PBE+D3(BJ) run on AuHO (Aem2, no. 39) finished: lattice constant b = 6.513 Å, lattice constant c = 5.690 Å, density = 9.363 g/cm³, mean distance to the nearest neighbour = 1.360 Å, shortest distance from H to its first shell of neighbours = 0.987 Å, longest distance from H to its first shell of neighbours = 0.987 Å
rev-vdW-DF2 run on zinc cadmium copper oxide ZnCdCuO3 (P4mm, no. 99) finished: volume = 13.1 Å³/atom
PBE+D3 run on cubic AlSb finished: computed band gap = 1.27 eV [measured: band gap = 1.6 eV (sphalerite, 298 K)]
GGA-PBE run on SrPbGeO4 (P212121), +0.75% biaxial strain in the (010) plane finished: longest distance from O to its first shell of neighbours = 1.800 Å, strain normal to the (010) plane = -0.447 %
GGA-PBE run on La-Ni-Cu compound La2Ni5Cu5 (Amm2, no. 38), -4.5% biaxial strain in the (001) plane finished: density of states within about 0.4 eV of the Fermi level = 0.521 states/eV per atom, energy relative to the unstrained cell = 37.85 meV/atom, mean in-plane stress, positive in tension = -9.222 GPa
WC run on NiW2 (Fm-3m) finished: density of states within about 0.2 eV of the Fermi level = 1.220 states/eV per atom
SevenNet-0 (machine-learned potential) run on tantalum molybdenum vanadium carbide Ta3Mo2VC6 (Pm, no. 6) finished: volume = 10.7 Å³/atom
GGA-PBEsol run on cesium aluminum oxide CsAlO2 (Fd-3m, no. 227) finished: volume = 16.7 Å³/atom [measured: volume = 16.60 Å³/atom (diffraction)]
r2SCAN meta-GGA run on mercury zinc sulfide HgZn3S4 (Pm, no. 6), at 6 GPa finished: computed smallest direct gap = 1.831 eV
PET-OMat-S (machine-learned potential) run on Mo-Ni-Cu compound MoNi2Cu (P-6m2, no. 187) (remark: without LO-TO splitting) finished: highest zone-center phonon = 274 cm-1
GGA-PBE run on Ruddlesden-Popper Sr2SnO4 (I4/mmm, no. 139) finished: volume = 15.4 Å³/atom
DFT-LDA run on Zr4HfN5 (R-3m) finished: volume = 11.5 Å³/atom
GGA-PBE run on Y-Co-Sn compound Y2CoSn8 (P4/mmm, no. 123) (remark: without LO-TO splitting) finished: highest zone-center phonon = 157 cm-1
Tersoff (force field) run on hexagonal-diamond Ge, at 1.5 GPa finished: volume = 22.2 Å³/atom [measured: Ge (Fd-3m) at ambient pressure: volume = 22.63 Å³/atom (298 K, diffraction)]
GGA-PBEsol run on nickel silicide NiSi (Pmmn, no. 59), -1.2% uniaxial strain along [010] finished: lattice constant a = 2.989 Å, lattice constant b = 3.232 Å, lattice constant c = 4.679 Å, density = 6.374 g/cm³, mean distance to the nearest neighbour = 2.336 Å, shortest distance from Si to its first shell of neighbours = 2.336 Å [measured: NiSi (Pmmn): a = 3.027 Å (powder XRD, on the paper's own axes); unstrained NiSi (Pnma): density = 5.927 g/cm³ (X-ray)]
GGA-PBEsol run on strontium zirconium tin oxide Sr2ZrSnO6 (I4/m, no. 87) finished: computed band gap = 3.79 eV
DFT-LDA run on Ga3B2N5 (I-4m2, no. 119), +1.5% shear strain between [001] and [110] finished: electron effective mass = 0.39 m_e
DFT-LDA run on TaWS4 (P-6m2) finished: volume = 17.7 Å³/atom
GGA-PBE run on cadmium gallium oxide Cd3Ga2O6 (R3m, no. 160), -3% uniaxial strain along [11-20] finished: volume = 13.8 Å³/atom
HSE03 run on cobalt nickel tungsten oxide CoNi2WO6 (R3, no. 146), at 4 GPa finished: largest spin moment on one atom = 2.653 μB
GGA-PBE run on vanadium ruthenium silicide VRuSi (F-43m, no. 216), on the lattice of VNiSi finished: mean distance to the nearest neighbour = 2.377 Å, mean distance from the Ru site to its 8 nearest neighbours = 2.377 Å
SevenNet-l3i5 (machine-learned potential) run on TiNb2CN2 (P3m1, no. 156), -1.2% uniaxial strain along [11-20] finished: energy relative to the unstrained cell = 1.366 meV/atom, uniaxial stress, positive in tension = -3.432 GPa
GFN1-xTB (tight binding) run on β-Si3N4 (P6_3/m, no. 176), +1.6% uniaxial strain along [0001] finished: energy relative to the unstrained cell = 2.854 meV/atom, uniaxial stress, positive in tension = 5.011 GPa
optB88-vdW run on SrCaZr2O6 (P4/mmm) finished: electron effective mass = 0.52 m_e